Calculated properties

We ran HSE06 hybrid DFT on CaAlLaGa (F-43m) (on the lattice of CaMgLaGa) and found that its computed bandgap is 0.00 eV.
When IrPt2Al3 (Cmmm) is calculated with DFT-LDA, the average DOS within approximately ±0.2 eV of the Fermi level is 0.341 states/eV per atom.
When Sr4Te3 (R-3m) (+2% uniaxial strain along [11-20]) is calculated with GGA-PBEsol, the strain energy is 1.707 meV per atom and the uniaxial stress σ (positive in tension) is 0.689 GPa.
We ran r2SCAN meta-GGA on MoCr7 (I4/mmm) (-2% biaxial strain in the (001) plane) and found that its frequency of the lowest Γ-point optical mode (negative values denote imaginary frequencies) is 189.0 cm^-1.
When Ga2Al2P3Sb (#38) is calculated with GGA-PBEsol, the bulk modulus B is 74 GPa.
We ran GGA-PBEsol on CGe3 (#115) (remark: without LO-TO splitting) and found that its top zone-centre optical mode is 551 cm^-1.
We ran r2SCAN meta-GGA on Nb2VMo (P4/mmm) and found that its bulk resistivity × MFP, basal plane is 5.003 10⁻¹⁶ Ω m² and its (ρλ)_c is 5.115 10⁻¹⁶ Ω m².
When ordered Mg0.5Zn0.5O (#187) (at 1.5 GPa) is calculated with GGA-PBEsol, the mean atomic volume is 11.1 Å3/atom.
When Ta4SiC2Sb (P-6m2) is calculated with r2SCAN meta-GGA, the bulk resistivity at room temperature is 37.6 μΩ-cm.
When CsKAuSb (P21/m) (at 2 GPa) is calculated with r²SCAN+D4 (remark: without LO-TO splitting), the top zone-centre optical mode is 190 cm^-1.
When PtNO2F6 (#65) (at 1.5 GPa) is calculated with PBEsol+SOC, the total magnetic moment per atom is 0.02 μ_B/atom.
We ran r2SCAN meta-GGA on ordered Zn0.5Cd0.5S (#122) and found that its calculated density is 4.511 g/cm^3, its mean NN distance is 2.391 angstrom, its lattice parameter along the a axis is 5.661 angstrom, its unit-cell edge length c is 11.12 angstrom and its mean distance d_avg of the 4 nearest atoms from the Zn site is 2.341 angstrom.
When WAl3 (#221) (on the lattice of TiAl3) is calculated with SevenNet-l3i5 (machine-learned potential) (remark: without LO-TO splitting), the top zone-centre optical mode is 314 cm^-1.
In the lab, TiO2 (P21/c) shows a volume of 8.68 Å³/atom (diffraction). When baddeleyite-type titanium dioxide is calculated with LDA+U, the mean atomic volume is 9.5 Å3/atom.
We ran r2SCAN meta-GGA on MgAl2O4 spinel (Fd-3m) (+2% uniaxial strain along [110]) and found that its strain energy is 3.207 meV per atom and its uniaxial stress σ (positive in tension) is 5.382 GPa.
When Zn3S2Se (P63mc) is calculated with PET-MAD-S 1.6 (machine-learned potential), the mean atomic volume is 20.6 Å3/atom.
Experiment gives unstrained NiTe (P63/mmc) a volume of 18.45 Å³/atom (diffraction). We ran HSE06+D3(BJ) on NiTe (nickel(II) telluride) (#166) (-2% uniaxial strain along [1-100]) and found that its mean atomic volume is 19.0 Å3/atom.
We ran HSE06 hybrid DFT on PdSn (Pnma) (remark: without LO-TO splitting) and found that its top zone-centre optical mode is 188 cm^-1.
When LaScV2O8 (I-4m2) is calculated with r2SCAN meta-GGA, the electron effective mass m* is 1.20 m_e.
We ran r2SCAN meta-GGA on ScIn2GaO6 (#187) and found that its mean atomic volume is 12.2 Å3/atom.
We ran WC on ZrVMo (#156) and found that its average DOS within approximately ±0.2 eV of the Fermi level is 1.207 states/eV per atom and its average band velocity magnitude at EF is 3.154 10⁵ m/s.
When MgHg2Be2S5 (#44) is calculated with HSE06 hybrid DFT (remark: without LO-TO splitting), the top zone-centre optical mode is 568 cm^-1.
We ran MS-PBEl on VS2 (vanadium disulfide) (#186) (remark: not the ground state; doubtful) and found that its average DOS within approximately ±0.2 eV of the Fermi level is 0.768 states/eV per atom.
We ran PET-OMAD-S (machine-learned potential) on Au2SnBi2 (#11) and found that its formation enthalpy is -0.04 eV atom⁻¹.
We ran SOGGA on Nb3Ru4Al (Cmmm) and found that its average DOS within approximately ±0.2 eV of the Fermi level is 0.761 states/eV per atom.
We ran HSE06 hybrid DFT on MnZn3O4 (#215) and found that its isotropic aggregate VP is 5.987 km/s, its shear sound speed (polycrystalline) is 2.724 km/s and its Debye temperature (elastic) is 396.2 K.
When GaAlS2Se (#8) (-0.5% biaxial strain in the (100) plane) is calculated with rVV10 (remark: without LO-TO splitting), the top zone-centre optical mode is 474 cm^-1.
We ran PET-OMat-S (machine-learned potential) on ZnTl2SnAs4 (#121) and found that its Hill shear modulus is 20.22 GPa, its polycrystalline Young's modulus (Hill) is 52.43 GPa, its stiffness matrix element C11 is 56.91 GPa, its stiffness matrix element C12 is 36.06 GPa, its stiffness matrix element C13 is 34.55 GPa and its stiffness matrix element C33 is 62.52 GPa.
When TiMoPt6 (#123) is calculated with GGA-PBEsol, the shear sound speed (polycrystalline) is 2.476 km/s and the Debye temperature (elastic) is 335.1 K.
We ran r2SCAN meta-GGA on BaPdSiGe2 (#107) and found that its mean atomic volume is 21.1 Å3/atom.
When Sc4Au3Cd (#166) (at 3 GPa) is calculated with GGA-PBEsol, the average DOS within approximately ±0.2 eV of the Fermi level is 0.842 states/eV per atom.
When CdZn3W4O16 (#3) is calculated with PBE0-1/3, the computed bandgap is 5.83 eV.